First-principles data

Sc$_{4}$AsS$_{3}$ [I4/mmm, #139] by r2SCAN+rVV10 → E$_{f}$ -2.1 eV/atom
Mg3SnS4 [P4/mmm] by HISS → volume per atom 20 Å3/atom
epsilon-molybdic oxide, +3% (001) biaxial strain by r2SCAN+rVV10 → calculated electronic band gap 2.7 eV; vs expt.: unstrained MoO3 (orthorhombic alpha-MoO3, Pnma): band gap 3.2 eV
LiYS2 [P-3m1] by WC → E$_{f}$ -1.9 eV/atom
o-zirconium(IV) nitride by DFT-HSE06 → calculated direct band gap 2.027 eV; vs expt.: Zr3N4 (cubic Th3P4 type, I-43d): band gap 1.6 eV (direct; spectroscopy combined with theory, soft X-ray spectroscopy)
HfCuZn [Immm, #71] by PET-OMAD-S (machine-learned potential) → lowest ω$_{opt}$(Γ) (< 0 if imaginary) 43.34 cm^-1
Ga$_{2}$AlN$_{3}$ [P3m1, #156], under an applied pressure of 10 GPa by DFT-r2SCAN → calculated direct band gap 3.095 eV; vs expt.: Ga2AlN3 (alloy, P63mc): band gap 4.09 eV (film, photoluminescence peak)
LaYS2 [R3m] by AM05 → volume per atom 23 Å3/atom
trimanganese silicide (Mn$_{3}$Si) [P6$_{3}$/mmc, #194], in the Mn$_{3}$Ge lattice by DFT-r2SCAN (remark: doubtful; without LO-TO splitting) → highest-frequency Γ mode without LO–TO splitting 282 cm^-1
BeCu$_{2}$SiS$_{4}$ [I$\bar{4}$2m, #121], +3% (100) biaxial strain by DFT-PBEsol → ε$_{s}$ 10
NaSrInF6 [P312], at 10 GPa by HSE06+BSE → ground-state direct-exciton binding energy 1.835 eV, excitation energy of the lowest-lying bright excitonic state 6.230 eV, n(589 nm) with excitonic effects 1.536
Be$_{3}$Zn$_{2}$Se$_{5}$ [R3m, #160], in the Be$_{3}$Zn$_{2}$S$_{5}$ lattice by DFT-PBEsol (remark: without LO-TO splitting) → highest-frequency Γ mode without LO–TO splitting 656 cm^-1